First-principles data

magnesium monoxide, two-dimensional crystal by GGA-PBEsol -> ionization potential (IP) 5.00 eV
RbGaH4 (I-4m2) by GGA-PBEsol (remark: doubtful) -> c-axis length 4.403 Å, mean nearest-neighbour (NN) spacing 1.835 Å
Hf5Nb3 (Pm) by DFT-LDA -> unit-cell edge length a 5.416 Å, lattice parameter b 2.919 Å, c-axis length 9.845 Å, mass density 12.50 g cm⁻³, mean nearest-neighbour (NN) spacing 2.783 Å, angle between the a and c axes of the conventional cell 91.55 degrees
Cd4Zn2S5Te (P3m1) by PET-OMAD-S (machine-learned potential) -> Voigt–Reuss–Hill shear modulus 18.70 GPa, VRH-averaged elastic modulus E 50.77 GPa, elastic constant C11 88.70 GPa, elastic constant C12 45.42 GPa, elastic constant C13 41.24 GPa, elastic constant C33 100.9 GPa
wurtzite indium mononitride by LAK -> atomic volume 16.2 Å³/atom; vs expt.: volume 15.39 Å³/atom (diffraction)
PbCaRu2O6 (I-42m) by MACE-MPA-0 (machine-learned potential) -> atomic volume 12.3 Å³/atom
orthorhombic indium(II) sulfide by MACE-MPA-0 (machine-learned potential) -> lowest ω_opt(Γ) (< 0 if imaginary) 41.31 cm⁻¹
Ga6TeSe2S3 (Cm) by DFT-LDA -> calculated band-gap energy 0.82 eV
GeZr2O6 (C2) by SevenNet-l3i5 (machine-learned potential) (remark: doubtful) -> Voigt–Reuss–Hill shear modulus 14.40 GPa, VRH-averaged elastic modulus E 40.42 GPa, polycrystalline Poisson's ratio ν (Hill average) 0.403, polycrystalline longitudinal elastic wave velocity v_l 5.617 km s⁻¹, v_t (polycrystal) 2.265 km s⁻¹, elastic-constant Debye temperature T_D 268.2 K
NaGe2N3 (Cmc21), -0.75% uniaxial strain along [010] by GGA-PBE -> calculated band-gap energy 2.32 eV
ordered Sn0.1Ge0.1Si0.8 (R3m), -0.75% biaxial strain in the (0001) plane by GFN1-xTB (tight binding) -> calculated band-gap energy 0.00 eV
RhCoAl2 (P4/mmm) by DFT-LDA -> density of states N(E) averaged over approximately E_F ± 0.2 eV 0.389 states/eV per atom, avg. Fermi velocity v_F 3.699 10⁵ m/s
Be2InN2Cl (P-6m2) by HSE06@PBE -> calculated lowest direct band-gap energy E_dir 2.018 eV
ordered W0.25Mo0.75Se0.25Te1.75 (P3m1), -0.75% biaxial strain in the (0001) plane by r²SCAN+rVV10 -> harmonic mean of the directional hole effective masses 1.540 m0, strain energy per atom 1.462 meV per atom, direction-averaged in-plane stress σ_ip (positive for tension) -1.263 GPa
WC-type tantalum(III) nitride, +1.2% uniaxial strain along [0001] by PET-OMat-S (machine-learned potential) -> strain energy per atom 3.247 meV per atom, uniaxial stress σ (positive in tension) 7.793 GPa
KLiS (P63/mmc) by PET-OMAD-S+D3(BJ) (machine-learned potential) -> elastic constant C44 24.82 GPa, polycrystalline Poisson's ratio ν (Hill average) 0.204, polycrystalline longitudinal elastic wave velocity v_l 5.583 km s⁻¹, v_t (polycrystal) 3.405 km s⁻¹, elastic-constant Debye temperature T_D 407.3 K